Task: estimate the r²SCAN result for Ba$_2$FeSe (P2$_1$/m).
Answer: a-axis length 4.846 Å, cell parameter along the b axis 4.447 Å, c 13.72 Å, ρ$_{calc}$ 4.672 g/cm3, mean nearest-neighbour distance 3.060 Å and avg. distance from Fe to its 2 NNs 2.409 Å

Q: What does HISS give for a (10-10)-oriented surface of Mg$_2$MnNi$_3$ (P6$_3$/mmc) (12.7-Å-thick slab)?
A: The calculated energy gap is 0.00 eV.

Task: estimate the r²SCAN+D3(BJ) result for the O$_\text{S}$ defect (next to 2 Mo and 1 W) in W$_2$TiMoS$_8$ (Pmm2) (1/32 substitution).
Answer: near-Fermi-level density of states (DOS, window half-width ≈ 0.4 eV) 0.248 states/eV per atom

Task: estimate the rVV10 result for a freestanding sheet of ScHfTe$_4$ (P2/m) (3 ML).
Answer: work function 5.56 eV

Q: What does SCAN+rVV10 give for a (001)-oriented surface of InGa$_2$AlS$_6$ (C2/c) (6.2-Å-thick slab)?
A: The calculated energy gap is 2.45 eV.

Task: estimate the PBE0 result for As substituting for S (site 3 of 5) in NaPS3 (P21/m) (1 in 24).
Answer: calculated max. energy gap near E$_F$ 2.454 eV, calculated E$_{gap}$ (HOMO-LUMO) 2.454 eV, total spin magnetic moment of the cell 1 μB and largest local spin magnetic moment μ$_{spin}$ 0.347 μB

Task: estimate the LDA result for the neutral V$_\text{In}$ defect (site 2 of 3) in In$_3$Ga$_4$AsSb$_6$ (P1) (vs. pure elements, 28 atoms/cell) (remark: doubtful: it includes the strain energy of another functional's geometry).
Answer: defect formation energy 2.66 eV

Q: What does PBEsol give for NaSe (P63/mmc)?
A: The C$_{44}$ is 11.25 GPa, the isotropic Poisson ratio (VRH) is 0.296, the polycrystalline P-wave velocity is 3.450 km s⁻¹, the speed of sound (shear waves, polycrystal) is 1.857 km s⁻¹ and the Θ$_D$ (elastic) is 212.1 K.

Q: What does HSE06 give for the Cu$_\text{Ga}$ defect (site 2 of 3) in Ga$_7$Te$_{10}$ (R32) (1/14 substitution)?
A: The a-axis length is 14.76 Å, the c is 17.80 Å, the doped-site bond distance d$_{avg}$, averaged over the 4 nearest neighbours is 2.625 Å and the change in cell volume per atom is 0.691 %.

Task: estimate the PBEsol result for the neutral V$_\text{Co}$ defect (site 5 of 6) in Co$_6$NiGe$_4$ (P3m1) (33 atoms/cell).
Answer: mean radial displacement of the defect's first coordination shell (positive outward) -0.073 Å and maximum change in position of a host atom 0.206 Å

Task: estimate the HISS result for a freestanding sheet of Sb$_3$AsS$_6$ (Pmc2$_1$) (1 monolayer).
Answer: calculated energy gap 1.83 eV

Q: What does HSE06 give for a (110)-oriented surface of Sc$_5$Pt$_4$Ga (P4/mmm) (7.0-Å-thick slab)?
A: The work function is 3.82 eV.

Q: What does HSE06 give for the Pt$_\text{V}$ defect in tetragonal LaVO$_4$ (doped with 25% platinum)?
A: The calculated max. energy gap near E$_F$ is 1.496 eV, the calculated E$_{gap}$ (HOMO-LUMO) is 1.496 eV, the total spin magnetic moment of the cell is 1 μB and the largest local spin magnetic moment μ$_{spin}$ is 0.345 μB.
When undoped LaVO4 (monoclinic monazite, P21/c) is measured, the band gap is 3.4 eV (powder, 300 K, diffuse reflectance).

Q: What does SCAN+rVV10 give for MgCd$_3$Sn$_2$O$_6$ (Pm)?
A: The calculated max. energy gap near E$_F$ is 0.823 eV and the calculated E$_{gap}$ (HOMO-LUMO) is 0.823 eV.

Q: What does PBEsol give for YAgSn$_2$S$_4$ (P2/m) (remark: doubtful)?
A: The ε$_∞$ (isotropic average) is 13.55 and the direction-averaged n(0) is 3.682.

Task: estimate the r²SCAN result for the Ge$_\text{S}$ defect (site 1 of 2) in 4H-ZnS (1/16 substitution) (remark: doubtful: the moment doesn't fit the electron count, so bands are partly filled on this k-mesh).
Answer: total spin magnetic moment of the cell 0.875 μB and largest local spin magnetic moment μ$_{spin}$ 0.216 μB

Task: estimate the BEEF-vdW result for the neutral V$_\text{Ni}$ defect (10-fold site) in Ni$_8$Sn$_2$Sb (Immm) (vs. pure elements, 33 atoms/cell) (remark: doubtful: it includes the strain energy of another functional's geometry).
Answer: defect formation energy 0.30 eV

Q: What does HISS give for a (001) film of Li2CuSn2 (about 10 Å thick, with In for the outermost Li)?
A: The calculated energy gap is 0.00 eV.

Q: What does HSE06 give for Cd substituting for Hg (site 2 of 3) in MgHg3Te4 (R3m) (8.33% Cd)?
A: The calculated max. energy gap near E$_F$ is 0.495 eV and the calculated E$_{gap}$ (HOMO-LUMO) is 0.495 eV.

Task: estimate the PBEsol result for a (100) film of Ti2Nb3Ru5 (about 13 Å thick ({211} on the underlying cubic axes), with Co for the outermost Ru).
Answer: near-Fermi-level density of states (DOS, window half-width ≈ 0.2 eV) 0.703 states/eV per atom

Q: What does r²SCAN give for the I$_\text{Te}$ defect in Y$_5$Ni$_2$Te (Fmmm) (1/4 substitution)?
A: The near-Fermi-level density of states (DOS, window half-width ≈ 0.4 eV) is 0.885 states/eV per atom.

Task: estimate the HISS result for Ba$_3$InSe$_4$Cl (I4/mcm).
Answer: calculated max. energy gap near E$_F$ 3.668 eV and calculated E$_{gap}$ (HOMO-LUMO) 3.668 eV

Task: estimate the HSE06+BSE result for a sheet of 16H polytype of CdI2 (P63mc) (1 layer).
Answer: electron–hole binding energy of the lowest direct excitonic state 1.141 eV and lowest optically allowed excitonic transition energy 2.957 eV

Q: What does SCAN+rVV10 give for the neutral Fe$_\text{i}$ defect in Fe$_9$O$_{10}$ (P-1) (38 atoms/cell) (remark: not the ground state)?
A: The near-Fermi-level density of states (DOS, window half-width ≈ 0.4 eV) is 0.359 states/eV per atom, the DOS spin polarization near E$_F$ is -99.95 %, the total spin magnetic moment of the cell is 78 μB and the largest local spin magnetic moment μ$_{spin}$ is 3.763 μB.

Q: What does PBEsol+D3(BJ) give for Cu$_4$Zn$_2$Sn$_2$SeS$_7$ (Cm) (intermediate defect pair) (remark: doubtful: it includes the strain energy of another functional's geometry)?
A: The E(pair) − E(isolated defects) is 0.021 eV.

Q: What does PET-OMAD-S (machine-learned potential) give for the (110) surface of Sc5Ir4Ga (P4/mmm) (4.5 Å film)?
A: The E$_{surf}$ is 1.62 J m-2.

Q: What does PET-MAD-S 1.6 (machine-learned potential) give for the Sn$_\text{Si}$ defect in Ba$_5$Ga$_5$Si (P-6m2) (1/4 substitution)?
A: The ΔE$_{sub}$ is -1.22 eV.

Task: estimate the PBEsol result for the K$_\text{Sr}$ defect (site 2 of 2) in Sr$_3$ScTa$_2$O$_9$ (P-3m1) (1/6 substitution).
Answer: near-Fermi-level density of states (DOS, window half-width ≈ 0.4 eV) 0.144 states/eV per atom

Q: What does LDA give for the Ge$_\text{As}$ defect (4-fold site) in CaPdAs$_2$ (P2$_1$/m) (1/16 substitution)?
A: The near-Fermi-level density of states (DOS, window half-width ≈ 0.4 eV) is 0.356 states/eV per atom.

Q: What does r²SCAN+rVV10 give for Pt substituting for Ag (10-fold site) in CaAg6Ga4 (P-6m2) (1 in 18)?
A: The near-Fermi-level density of states (DOS, window half-width ≈ 0.4 eV) is 0.348 states/eV per atom.

Task: estimate the LDA result for a freestanding sheet of NbMo$_2$S$_5$Se (Cm) (2 ML) (remark: doubtful).
Answer: work function 6.01 eV

Task: estimate the r²SCAN result for TiAg4 (C2/m).
Answer: near-Fermi-level density of states (DOS, window half-width ≈ 0.4 eV) 0.709 states/eV per atom